First-principles data

CeB6 (cerium hexaboride) (space group Pm-3m, cubic) by MACE-MPA-0 (machine-learned potential) => atomic volume 10 Å³ per atom [experimental value: volume = 10.16 Å³/atom (338 K, diffraction)]
PbSi3C2Ge2 (space group P3m1) by GFN1-xTB (tight binding) => atomic volume 17 Å³ per atom
CuCo (space group P-3m1, trigonal) by MACE-MPA-0 (machine-learned potential) => atomic volume 11 Å³ per atom
In2GaAlO6 (space group P-6m2), +0.75% uniaxial strain along [0001] by DFT-PBE => atomic volume 12 Å³ per atom